Calculated properties

(010) Sn2In2Sr3 surface (space group Immm), 9.8 Å thick film
functional: HSE06
calculated electronic band gap: 0.0 eV

Ca2BaP2 (space group P-3m1)
functional: PBEsol
remark: doubtful: it relaxed to a cell whose proportions differ from the given one's by over 8%
calculated electronic band gap: 1.4 eV

(10-11) Al2CuAg2 surface (space group R-3m), 7.4 Å thick film
functional: HISS
calculated electronic band gap: 0.0 eV

(010) SrLiAs surface (space group Pnma), 9.0 Å thick film
functional: HSE06
calculated electronic band gap: 1.5 eV

Hf2Pt3Pd, (110) film, about 7 Å thick, with Ni for the outermost Pd
functional: HSE06
calculated electronic band gap: 0.0 eV

(110) CuPdHf4 surface (space group P4/mmm), 9.0 Å thick film
functional: PBEsol
calculated electronic band gap: 0.0 eV

(010) AlCs6Sb3 surface (space group P21/m), 9.7 Å thick film
functional: HSE12s
calculated electronic band gap: 0.4 eV

Sn4SeSTe2 (space group Pm)
functional: revPBE0
calculated electronic band gap: 1.5 eV

(100) AgLaOSe surface (space group P4/nmm), 10.2 Å thick film
functional: PBEsol
calculated electronic band gap: 0.9 eV

ceria (CeO2) (space group Fm-3m), (111) surface, 6.2 Å film
functional: r2SCAN+SOC
calculated electronic band gap: 2.0 eV
experiment: bulk CeO2 (Fm-3m): optical gap = 3.25 eV (from O 2p to Ce 4f states, at an unstated temperature, by diffuse reflectance)

V2BaF6 (space group P-31m)
functional: HSE06
remark: not the ground state
calculated electronic band gap: 3.1 eV

(010) MgCa2O3 surface (space group Immm), 11.6 Å thick film
functional: HSE03
calculated electronic band gap: 4.0 eV